DFT results

Formula  Space group  System  Functional  Result  observed
HfTiSi  I4/mmm, no. 139  -  r2SCAN  a-axis lattice constant 3.746 Å; lattice parameter c 14.60 Å; theoretical density 8.252 g/cc; mean nearest-neighbour distance 2.689 Å  -
CsSnF₂Br  Cm, no. 8  -1.5% [010] uniaxial strain  PBEsol  a-axis lattice constant 7.035 Å; b-axis length 7.025 Å; lattice parameter c 6.047 Å; theoretical density 4.170 g/cc; mean nearest-neighbour distance 2.411 Å; min. Sn–1NN distance 2.062 Å  -
FrPtO₂  Cmcm, no. 63  -  r2SCAN  a-axis lattice constant 5.556 Å; b-axis length 12.35 Å; lattice parameter c 6.079 Å; theoretical density 7.165 g/cc; mean nearest-neighbour distance 2.239 Å; average distance from Pt to its 4 nearest neighbors 1.966 Å  -
Cu₂NiSn  P4/mmm, no. 123  -  PBEsol  a-axis lattice constant 3.699 Å; lattice parameter c 3.878 Å; theoretical density 9.531 g/cc; mean nearest-neighbour distance 2.615 Å  -
NaHS (sodium bisulfide)  I4/m, no. 87  +1.2% (001) biaxial strain  r2SCAN  a-axis lattice constant 7.394 Å; lattice parameter c 7.813 Å; theoretical density 1.743 g/cc; mean nearest-neighbour distance 1.865 Å; min. H–1NN distance 1.352 Å; first-shell H bond distance (max.) 1.352 Å  unstrained NaHS (rhombohedral, R-3m): density 1.79 g/cm³
rocksalt tin(II) selenide  Fm3̄m, no. 225  -  r2SCAN  a-axis lattice constant 6.023 Å; theoretical density 6.009 g/cc; mean nearest-neighbour distance 3.012 Å; average distance from Sn to its 6 nearest neighbors 3.012 Å  a = 6.02 Å (cF8); SnSe (orthorhombic, Pnma): density 6.18 g/cm³
HIrS₂  R3m, no. 160  -  r2SCAN  a-axis lattice constant 3.627 Å; lattice parameter c 17.62 Å; theoretical density 6.383 g/cc; mean nearest-neighbour distance 1.838 Å  -
ScTi₂InC  P4/mmm, no. 123  -  r2SCAN  a-axis lattice constant 4.263 Å; lattice parameter c 4.471 Å; theoretical density 5.468 g/cc; mean nearest-neighbour distance 2.329 Å  -
β-molybdenum diboride  -  pressure: 2.5 GPa  r2SCAN  a-axis lattice constant 3.004 Å; lattice parameter c 20.84 Å; theoretical density 7.194 g/cc; mean nearest-neighbour distance 1.929 Å; min. B–1NN distance 1.735 Å; first-shell B bond distance (max.) 1.842 Å  MoB2 (R-3m) at ambient pressure: a = 3.015, c = 20.971 Å; MoB2 (rhomb, R-3m) at ambient pressure: density 7.12 g/cm³
Cs₂AsF₅  I4mm, no. 107  -  HSE06  a-axis lattice constant 6.717 Å; lattice parameter c 8.406 Å; theoretical density 3.816 g/cc; mean nearest-neighbour distance 2.208 Å  -
Ta₂WO₈  Cm, no. 8  -  PBEsol  a-axis lattice constant 20.63 Å; b-axis length 3.796 Å; lattice parameter c 3.875 Å; theoretical density 7.373 g/cc; mean nearest-neighbour distance 1.886 Å; conventional unit-cell parameter β 90.14 deg  -
SrO2  Cmcm  -  r2SCAN  a-axis lattice constant 5.151 Å; b-axis length 8.272 Å; lattice parameter c 4.893 Å; theoretical density 3.811 g/cc; mean nearest-neighbour distance 1.831 Å; min. Sr–1NN distance 2.501 Å  SrO2 (tetragonal, I4/mmm): density 4.78 g/cm³ (298 K)
ZrTiNbPd  Cmm2, no. 35  -  r2SCAN  a-axis lattice constant 4.641 Å; b-axis length 4.642 Å; lattice parameter c 6.639 Å; theoretical density 7.859 g/cc; mean nearest-neighbour distance 2.819 Å; average distance from Zr to its 14 nearest neighbors 3.073 Å  -
Hg₃Se₂Te  Pmm2, no. 25  -  PBEsol  a-axis lattice constant 4.429 Å; b-axis length 13.30 Å; lattice parameter c 6.242 Å; theoretical density 8.012 g/cc; mean nearest-neighbour distance 2.686 Å  -
HgGa₄P₄Te  R3m, no. 160  -3.6% (0001) biaxial strain  r2SCAN  a-axis lattice constant 3.803 Å; lattice parameter c 51.39 Å; theoretical density 5.659 g/cc; mean nearest-neighbour distance 2.375 Å; min. Ga–1NN distance 2.334 Å; first-shell Ga bond distance (max.) 2.625 Å  -
RbPbTlBr₆  P312, no. 149  -  r2SCAN  a-axis lattice constant 7.578 Å; lattice parameter c 7.323 Å; theoretical density 4.452 g/cc; mean nearest-neighbour distance 2.884 Å; min. Tl–1NN distance 2.780 Å; first-shell Tl bond distance (max.) 2.780 Å  -
NbS₂ (niobium disulphide)  R3̄m, no. 166  pressure: 1 GPa  r2SCAN+D3(BJ)  a-axis lattice constant 3.357 Å; lattice parameter c 17.84 Å; theoretical density 4.493 g/cc; mean nearest-neighbour distance 2.468 Å; min. S–1NN distance 2.468 Å; first-shell S bond distance (max.) 2.468 Å  NbS2 (rhombohedral, R3m) at ambient pressure: density 4.4 g/cm³ (298 K)
Co₂NiGe₂  R3m, no. 160  -0.8% [112̄0] uniaxial strain  r2SCAN  a-axis lattice constant 3.886 Å; lattice parameter c 13.56 Å; theoretical density 9.099 g/cc; mean nearest-neighbour distance 2.345 Å; min. Ni–1NN distance 2.349 Å; first-shell Ni bond distance (max.) 3.006 Å  -
AuAg₂In  I4/mmm, no. 139  -  r2SCAN  a-axis lattice constant 4.088 Å; lattice parameter c 8.791 Å; theoretical density 11.93 g/cc; mean nearest-neighbour distance 2.891 Å  -
Te2Se  R3m  at 0.5 GPa  r2SCAN+D3(BJ)  a-axis lattice constant 4.048 Å; lattice parameter c 19.19 Å; theoretical density 6.111 g/cc; mean nearest-neighbour distance 2.891 Å; min. Te–1NN distance 2.838 Å; first-shell Te bond distance (max.) 2.997 Å  -
Hf₂ZrCN₂  P3m1, no. 156  -  r2SCAN  a-axis lattice constant 3.248 Å; lattice parameter c 7.945 Å; theoretical density 11.17 g/cc; mean nearest-neighbour distance 2.259 Å  -
OsSi₄P₄  P1, no. 1  +3% [010] uniaxial strain  r2SCAN  a-axis lattice constant 4.946 Å; b-axis length 5.806 Å; lattice parameter c 6.171 Å; theoretical density 4.584 g/cc; mean nearest-neighbour distance 2.283 Å; min. P–1NN distance 2.243 Å  -
Au₄Ag  C2/m, no. 12  -  r2SCAN  a-axis lattice constant 5.074 Å; b-axis length 14.51 Å; lattice parameter c 2.878 Å; theoretical density 17.02 g/cc; mean nearest-neighbour distance 2.875 Å; average distance from Au to its 12 nearest neighbors 2.915 Å  -
Sr₆Te₂S₃Se  C2, no. 5  -  r2SCAN  a-axis lattice constant 7.742 Å; b-axis length 13.41 Å; lattice parameter c 7.697 Å; theoretical density 4.207 g/cc; mean nearest-neighbour distance 3.054 Å; conventional unit-cell parameter β 109.1 deg  -
CaZnOS (calcium zinc oxysulfide)  P6₃mc, no. 186  +0.75% [112̄0] uniaxial strain  r2SCAN  a-axis lattice constant 3.751 Å; lattice parameter c 11.31 Å; theoretical density 3.683 g/cc; mean nearest-neighbour distance 2.106 Å; min. O–1NN distance 1.898 Å; first-shell O bond distance (max.) 1.898 Å  unstrained CaZnOS (hexagonal, P63mc): a = 3.757 Å, density 3.66 g/cm³ (calculated from lattice parameters)
wolframite-type indium tantalate  -  -  r2SCAN  a-axis lattice constant 4.842 Å; b-axis length 5.799 Å; lattice parameter c 5.168 Å; theoretical density 8.235 g/cc; mean nearest-neighbour distance 1.962 Å; conventional unit-cell parameter β 91.32 deg  a = 4.832 Å (powder XRD, on the paper's own axes)
zinc-blende CdS  F-43m  +3% biaxial strain in the (111) plane  r2SCAN  a-axis lattice constant 5.950 Å; theoretical density 4.564 g/cc; mean nearest-neighbour distance 2.560 Å; min. S–1NN distance 2.560 Å; first-shell S bond distance (max.) 2.584 Å; out-of-plane strain ε⊥ for the (111) orientation -2.694 %  unstrained CdS (cubic, F-43m): density 4.82 g/cm³; unstrained CdS (zincblende, F-43m): a = 5.81 Å (298 K)
Mg₂SeTe  P3m1, no. 156  -  r2SCAN  a-axis lattice constant 4.391 Å; lattice parameter c 7.136 Å; theoretical density 3.556 g/cc; mean nearest-neighbour distance 2.631 Å; minimum distance from Mg to any other atom 2.573 Å  -
CaMgSe₂  R3̄m, no. 166  -  r2SCAN  a-axis lattice constant 4.033 Å; lattice parameter c 19.77 Å; theoretical density 3.976 g/cc; mean nearest-neighbour distance 2.815 Å  -
TaW₂Mo  Imm2, no. 44  -  r2SCAN  a-axis lattice constant 3.193 Å; b-axis length 4.519 Å; lattice parameter c 9.021 Å; theoretical density 16.45 g/cc; mean nearest-neighbour distance 2.745 Å  -
RhCu₂Ga  P4/mmm, no. 123  -  r2SCAN  a-axis lattice constant 3.598 Å; lattice parameter c 3.910 Å; theoretical density 9.836 g/cc; mean nearest-neighbour distance 2.544 Å  -
Cs₄Sr₄AsPBi₂  I4mm, no. 107  -  HSE06  a-axis lattice constant 7.915 Å; lattice parameter c 17.39 Å; theoretical density 4.285 g/cc; mean nearest-neighbour distance 3.379 Å  -